DFT results

Ni<sub>4</sub>YMg [F-43m, no. 216] / DFT-PBEsol / mean density of states in a window of roughly ±0.2 eV centred on E<sub>F</sub>: 0.857 states/eV per atom
cubic perovskite SrNbO3 [Pm-3m], +0.8% biaxial strain in the (111) plane / DFT-PBEsol / atomic volume: 13 A^3/atom [lab value: unstrained SrNbO3 (Pnma): volume 13.07 Å³/atom (diffraction)]
Au<sub>3</sub>Rb<sub>2</sub>CsSb<sub>2</sub> [R-3m, no. 166] / DFT-PBEsol / m<sub>e</sub>*: 0.26 mₑ
Co<sub>2</sub>Fe<sub>3</sub>Mn<sub>2</sub> [Cm, no. 8], applied [010]–[001] shear of +5.4% / DFT-HSE06 / mean density of states in a window of roughly ±0.2 eV centred on E<sub>F</sub>: 0.274 states/eV per atom / spin polarization near E<sub>F</sub>: -30.57 % / maximum atom-resolved spin moment: 3.577 μB
Pd<sub>5</sub>Y<sub>2</sub>Si<sub>2</sub> [P4/mmm, no. 123] / r2SCAN+rVV10 / formation energy from the elements: -1.0 eV atom⁻¹
Pt<sub>4</sub>Sr<sub>3</sub>BaTe<sub>4</sub> [C2/m, no. 12], [010] axis strained uniaxially by +0.5% / r2SCAN+D3(BJ)-ATM / E<sub>strained</sub> − E<sub>unstrained</sub>: 0.157 meV per atom / uniaxial stress σ (positive in tension): 0.413 GPa
AlTaNb<sub>2</sub> [P4/mmm, no. 123] / rSCAN / formation energy from the elements: -0.2 eV atom⁻¹
TiNi3 [Fm-3m] / MACE-MPA-0 (machine-learned potential) / lowest Γ-point phonon frequency excluding acoustic modes (imaginary reported as negative): 153.9 cm-1
AuSb3O6 [P2/m], at 5 GPa / DFT-r2SCAN / atomic volume: 14 A^3/atom
CdInTlGeS<sub>4</sub> [I222, no. 23] / DFT-PBEsol / m<sub>e</sub>*: 0.41 mₑ
chalcopyrite ZnSiAs<sub>2</sub> [I-42d, no. 122] / DFT (LDA) / calculated min. direct gap: 0.983 eV [lab value: smallest direct gap 2.12 eV (300 K, reflectance spectra)]
MoB<sub>3</sub> [R-3m, no. 166] / DFT (LDA) / atomic volume: 9 A^3/atom
Ga<sub>3</sub>AlS<sub>4</sub>Cl<sub>4</sub> [Cm, no. 8] / GW (G₀W₀@r2SCAN) / calculated E<sub>g</sub>: 5.6 eV
Ga<sub>7</sub>AsSb<sub>6</sub> [I-4m2, no. 119] / DFT-HSE06 / formation energy from the elements: -0.3 eV atom⁻¹
In4SnSe8 [R3m], +3% uniaxial strain along [1-100], other dimensions held / DFT-PBEsol / mean density of states in a window of roughly ±0.4 eV centred on E<sub>F</sub>: 0.383 states/eV per atom / E<sub>strained</sub> − E<sub>unstrained</sub>: 4.692 meV per atom / uniaxial stress σ (positive in tension): 1.863 GPa
YTeF [P6<sub>3</sub>/mmc, no. 194] / DFT-HSE06 / formation energy from the elements: -2.8 eV atom⁻¹
SnGe<sub>5</sub>SeTe<sub>5</sub> [Pm, no. 6] / DFT-HSE06 / calculated min. direct gap: 0.758 eV
Ta<sub>2</sub>FeBa<sub>3</sub>O<sub>9</sub> [P-3m1, no. 164] / CHGNet 0.3.0 (machine-learned potential) / lowest Γ-point phonon frequency excluding acoustic modes (imaginary reported as negative): 71.14 cm-1
Sc4Co2NiZn [R-3m], +3% uniaxial strain along [1-100] / DFT-r2SCAN / mean density of states in a window of roughly ±0.2 eV centred on E<sub>F</sub>: 0.670 states/eV per atom / E<sub>strained</sub> − E<sub>unstrained</sub>: 5.405 meV per atom / uniaxial stress σ (positive in tension): 3.646 GPa
Al<sub>3</sub>Co<sub>4</sub>Ni<sub>2</sub> [P-3m1, no. 164] / SevenNet-l3i5 (machine-learned potential) / C11: 280.3 GPa / C12: 116.5 GPa / C13: 88.37 GPa / C33: 348.7 GPa / C44: 30.76 GPa
Al<sub>4</sub>IrRh<sub>3</sub> [P4/mmm, no. 123], under 5 GPa / DFT-HSE06 / calculated E<sub>g</sub>: 0.0 eV
Ni<sub>2</sub>PdB [Cmcm, no. 63], -0.5% (001) biaxial strain / DFT-PBEsol / R(589 nm): 63.77 % / refractive index at 589 nm: 2.175 / extinction coefficient k at 589 nm: 3.732 / refractive index at 193 nm: 1.536 / extinction coefficient k at 193 nm: 1.777
TaSrNO<sub>2</sub> [Ima2, no. 46], -1.5% (001) biaxial strain / DFT-PBEsol / E<sub>strained</sub> − E<sub>unstrained</sub>: 8.666 meV per atom / average in-plane stress (tensile positive): -6.854 GPa
YCaB<sub>2</sub>Se<sub>6</sub> [R-3, no. 148] / SevenNet-0 (machine-learned potential) / lowest Γ-point phonon frequency excluding acoustic modes (imaginary reported as negative): -32.07 cm-1
Pb<sub>2</sub>TlF<sub>5</sub> [I4/mmm, no. 139] / DFT (LDA) / B<sub>0</sub>: 44 GPa
Cu<sub>7</sub>Rh [Fm-3m, no. 225], -1% (001) biaxial strain / r2SCAN+rVV10 / mean density of states in a window of roughly ±0.2 eV centred on E<sub>F</sub>: 0.427 states/eV per atom / E<sub>strained</sub> − E<sub>unstrained</sub>: 1.151 meV per atom / average in-plane stress (tensile positive): -1.653 GPa
CaLa2RhO6 [R-3], -1.5% biaxial strain in the (0001) plane / PET-OMat-S (machine-learned potential) / atomic volume: 14 A^3/atom
Al<sub>2</sub>GaIn<sub>2</sub>N<sub>5</sub> [I-4m2, no. 119] / DFT-HSE06 / calculated min. direct gap: 2.092 eV
CaCu<sub>2</sub>GeTe<sub>4</sub> [Aem2, no. 39] / MACE-MPA-0 (machine-learned potential) / atomic volume: 30 A^3/atom
Zn<sub>4</sub>BeSe<sub>3</sub>Te<sub>2</sub> [Imm2, no. 44] / DFT-PBEsol / formation energy from the elements: -0.5 eV atom⁻¹
Nb2CO2 [R-3m] / vdW-DF-cx (remark: doubtful: it includes the strain energy of another functional's geometry) / formation energy from the elements: -1.9 eV atom⁻¹
Ca2Ni6Cu3Ag [Imm2], -1.5% uniaxial strain along [001] / DFT-r2SCAN / lattice parameter a: 4.983 angstrom / lattice parameter b: 8.118 angstrom / unit cell dimension c: 8.460 angstrom / crystallographic density D<sub>x</sub>: 7.093 g/cm³ / mean nearest-neighbour distance: 2.493 angstrom / distance from calcium to the closest atom in its first coordination shell: 2.793 angstrom